compound  symmetry  system  method  remark  result  lab value
monoclinic ordered GeS0.2Te0.8(010) surface  Cm, No. 8  thickness t = 4.1 Å  HSE06@PBE  -  conduction band minimum below the vacuum level 3.8 eV  -
CaGa2GeTe  P63mc  (11-20) surface, 8.5 Å film  PBE  -  surface energy γ 0.5 J/m2  -
CuAu-ordered Ga2SbAs  P-4m2  -  vdW-DF-cx  -  incompressibility 55 GPa  -
orthorhombic indium monosulfide(010) surface  -  thickness t = 10.7 Å  r2SCAN  -  surface energy γ 1.0 J/m2  -
rhombohedral As3P  R-3m, No. 166  -  LDA  -  incompressibility 63 GPa  -
orthorhombic ordered Mg0.5Zn0.5O(100) surface  Pmn2_1, No. 31  thickness t = 4.9 Å  HSE06@PBE  -  ionization potential 7.1 eV  -
monoclinic Ni3Te2  P2_1/m, No. 11  -  PBE  -  N(E) within ~0.2 eV of EF 0.850 states/eV per atom  -
WTiTe3Se  -  sheet  PBEsol  -  ⟨dNN⟩ 2.616 Å; thickness t measured between outermost atomic centres 3.734 Å; lattice parameter along the a axis 3.444 Å; length of lattice vector b 6.160 Å; average bond length from Te to its 3 closest atoms 2.756 Å; average bond length from Se to its 3 closest atoms 2.508 Å  -
A-type yttrium(III) oxide  P-3m1, No. 164  -  AM05  -  me* 0.79 m_e  -
orthorhombic ordered W0.5Mo0.5S2  Pmma, No. 51  -  LDA  doubtful: it includes the strain energy of another functional's geometry  ΔEf -1.1 eV atom⁻¹  -
monoclinic ZrWN2O2(010) surface  Pc, No. 7  thickness t = 10.2 Å  PBE  -  conduction band minimum below the vacuum level 5.0 eV  -
B2 IrAl  -  -  PBE  -  volume per atom 14 A^3/atom  -
LiMg3  Fm-3m  -  PET-OMAD-S (machine-learned potential)  -  incompressibility 31 GPa  -
trigonal ordered In0.5Ga0.5AlO3(10-10) surface  P-3m1, No. 164  thickness t = 11.0 Å  PBE  -  conduction band minimum below the vacuum level 4.2 eV  -
PdTe2  Pa-3  (111) surface, 3.8 Å film  PBEsol  doubtful  work function 4.7 eV  -
4H-silicon carbide(10-10) surface  -  5.3 Å thick hydrogen-passivated film  LDA  -  conduction band minimum below the vacuum level 2.2 eV  -
monoclinic ordered MoS1.5Se0.5  Pm, No. 6  two-dimensional (2D) nanosheet, 1-layer  LDA  -  hole conductivity effective mass (directional harmonic mean) 0.416 m_e  -
SnO2  P3221  (0001) surface, 8.5 Å film  HSE06@PBE  -  ionization potential 8.9 eV  SnO2 (rutile, P42/mnm): ionisation energy = 8.5 eV
trigonal ordered In0.5Ga0.5P0.5As0.5  P3m1, No. 156  -  PBE  -  lattice parameter along the a axis 4.120 Å; cell length c 13.68 Å  -
Si4GeC3  P-43m  As substituting for Ge, 1 in 4  PBEsol  -  N(E) within ~0.4 eV of EF 0.048 states/eV per atom  -
hexagonal WRuSi  P-62m, No. 189  -  PBE  -  ΔEf -0.2 eV atom⁻¹  -
trigonal W2Ta(10-10) surface  P-3m1, No. 164  thickness t = 3.9 Å  PBE  -  N(E) within ~0.2 eV of EF 1.217 states/eV per atom  -
tetragonal Cr4FeRu3N2  I4/mmm, No. 139  -  PBEsol  -  volume per atom 11 A^3/atom  -
orthorhombic ordered Zr1.5Ti0.5N  Amm2, No. 38  neutral missing N atom (next to 2 Ti and 4 Zr), 24 atoms per supercell  PBE  -  mean radial shift ⟨Δr⟩ of the defect's first neighbours (negative if inward) 0.059 Å; maximum host-atom displacement Δr_max 0.138 Å  -